Formula & Symmetry & Case & expt. & Method & Remark & Result \\
\hline
Fe$_2$AsCl & P4mm & nanosheet, 3 ML & - & DFT-LDA & doubtful & workfunction 5.35 eV \\
yttrium indium gallium nitride YIn$_2$GaN$_4$ & Cm & - & - & r2SCAN meta-GGA & - & cell volume per atom 15.1 Å³/atom \\
Al$_2$NP & P3m1 & - & - & HSE06 hybrid DFT & - & calculated band gap E$_g$ 0.24 eV \\
La-Ni-Zn compound LaNiZn & P$\bar{6}$2m & (10$\bar{1}$0)-oriented surface, 6.3 Å thick & - & DFT-LDA & - & workfunction 2.98 eV \\
tin fluoride SnF$_4$ & I4/mmm & - & volume = 13.01 Å³/atom (diffraction) & vdW-DF-cx & - & cell volume per atom 13.9 Å³/atom \\
SnGeSb2Te5 & Cm & - & - & PET-MAD-S 1.6 (machine-learned potential) & without LO-TO splitting & ω$_{max}$(Γ) 146 cm-1 \\
W2MoN3 & Amm2 & - & - & GGA-PBEsol & - & electronic DOS in a window of about ±0.4 eV centered on the Fermi energy 0.523 states/eV per atom \\
Rb$_4$F$_2$BrCl & P4/m & - & - & r2SCAN meta-GGA & doubtful & hole eff. mass (directional harmonic avg.) 1.288 m0 \\